{"formula": "Lu2BaSi2", "sg": "P-3m1, trigonal", "xc": "DFT-r2SCAN", "calculated minimum direct energy gap [eV]": 0.42}
{"formula": "defect chalcopyrite Al2CdTe4", "xc": "HSEsol", "calculated minimum direct energy gap [eV]": 2.54, "calculated density [g cm⁻³]": 5.05, "E_compound − E_competing phases [meV/atom]": -24, "lab value": "density 5.1 g/cm³ (defect chalcopyrite, structure uncertain)"}
{"formula": "CoLi4O4", "sg": "Cmcm, orthorhombic", "xc": "r²SCAN+U", "calculated minimum direct energy gap [eV]": 1.90}
{"formula": "RbF2", "sg": "I4/mmm, tetragonal", "xc": "PBE0", "calculated minimum direct energy gap [eV]": 4.83, "calculated density [g cm⁻³]": 3.04, "E_compound − E_competing phases [meV/atom]": 57}
{"formula": "Au2S", "sg": "Pn-3m, cubic", "xc": "HSE06+D3", "calculated minimum direct energy gap [eV]": 2.76, "calculated density [g cm⁻³]": 9.86, "lab value": "density 11 g/cm³ (cubic, 298 K)"}
{"formula": "Ba5In4Te4S7", "sg": "Imm2", "xc": "DFT-HSE06", "calculated minimum direct energy gap [eV]": 2.05, "lab value": "band gap 2.13 eV (optical absorption edge)"}
{"formula": "GeO2", "sg": "P-6m2, hexagonal", "xc": "DFT-HSE06", "calculated minimum direct energy gap [eV]": 2.48, "calculated density [g cm⁻³]": 5.31, "E_compound − E_competing phases [meV/atom]": 482, "lab value": "GeO2 (phase not stated): density 4.228 g/cm³ (298 K); GeO2 (rutile, P42/mnm): band gap 4.68 eV (10 K, optical absorption)"}
{"formula": "spinel Co2SiO4", "xc": "r²SCAN+U", "calculated minimum direct energy gap [eV]": 2.60}